Calculated properties

- GaS (R-3m, rhombohedral), sheet, 1-layer: PBE+D3(BJ) calculated minimum direct energy gap 2.608 eV; vs experiment: GaS (3-layer polytype, R-3m): band gap 2.55 eV (film, room-temperature photoluminescence)
- LiO4I (I4_1/a, tetragonal): HSE06@PBE calculated minimum direct energy gap 3.672 eV
- sphalerite ZnTe: DFT-PBE calculated minimum direct energy gap 1.365 eV; vs experiment: band gap 2.3 eV (bulk)
- HfGeTe4(110) surface (Cmc2_1, orthorhombic), thickness t = 7.7 Å: DFT-PBE calculated minimum direct energy gap 0.631 eV
- WSTe (Cm, monoclinic): optB88-vdW calculated minimum direct energy gap 1.390 eV
- HfSSe (C2/m): HSE06@PBE calculated minimum direct energy gap 1.231 eV
- alpha-NaFeO2-type KBiS2(11-20) surface, thickness t = 6.1 Å: DFT-PBEsol calculated minimum direct energy gap 0.794 eV; vs experiment: bulk KBiS2 (alloy, Fm-3m): band gap 1.23 eV (diffuse reflectance)
- ordered GaP0.5Sb0.5(11-20) surface (P3m1, trigonal), thickness t = 6.2 Å: PW91 calculated minimum direct energy gap 0.868 eV
- ordered In0.5Ga0.5S (P-3m1, trigonal), sheet, 1-layer: PBE0@PBE calculated minimum direct energy gap 3.672 eV
- CdHg2S3(11-20) surface (P3m1, trigonal), thickness t = 6.2 Å: DFT (LDA) calculated minimum direct energy gap 1.083 eV
- ordered Mg0.5Zn0.5Se(10-10) surface (P6_3mc, hexagonal), thickness t = 3.6 Å: PBE0@PBE calculated minimum direct energy gap 4.206 eV
- LaSbTe(100) surface (P4/nmm, tetragonal), thickness t = 4.4 Å: DFT-PBE calculated minimum direct energy gap 0.273 eV